Calculated properties

When Zn2AgHf (Immm, #71) is calculated with r2SCAN meta-GGA, the DOS near EF (about ±0.4 eV) is 0.379 states/eV per atom.

We ran CHGNet 0.3.0+D3(BJ) (machine-learned potential) on SiBr4 (I-43m, #217) and found that its mean atomic volume is 36.5 Å³/atom. Experiment gives SiBr4 (P21/c) a volume of 33.91 Å³/atom (147 K, diffraction).

We ran PET-OMat-S (machine-learned potential) on ZnLi4N2 (R-3m, #166) and found that its G_VRH is 46.10 GPa, its E_Hill is 112.5 GPa, its elastic stiffness c11 is 120.3 GPa, its elastic stiffness c12 is 27.38 GPa, its elastic stiffness c13 is 27.68 GPa and its elastic stiffness c33 is 217.1 GPa.

When Ga3AsSb2 (Pmm2, #25) is calculated with AM05 (remark: doubtful: it includes the strain energy of another functional's geometry), the ΔHf is -0.18 eV per atom.

We ran MS2 on RhHfLiGe (F-43m, #216) and found that its calculated electronic band gap is 1.64 eV.

We ran r2SCAN meta-GGA on CsBeCl3 (Cmc21) and found that its average electronic part of the relative permittivity is 2.482 and its mean long-wavelength refractive index is 1.575.

We ran HSE03 on TaWTi2C4 (R3m) and found that its DOS near EF (about ±0.2 eV) is 0.281 states/eV per atom.

When Mg3BN3 (P4/mmm, #123) (uniaxial strain ε = +2% along [001]) is calculated with HSE06 hybrid DFT, the calculated electronic band gap is 1.45 eV.

When MgAu2SiTe4 (I-42m) is calculated with DFT (PBEsol), the B0 is 52 GPa.

When CuNa4CsO2Se (P4/mmm, #123) is calculated with DFT-LDA, the calculated lowest direct bandgap is 1.076 eV.

We ran r²SCANh on SnGe3O8 (C2/m, #12) and found that its calculated lowest direct bandgap is 3.067 eV.

We ran HSE06 hybrid DFT on BaNaSb (F-43m, #216) and found that its calculated electronic band gap is 1.83 eV.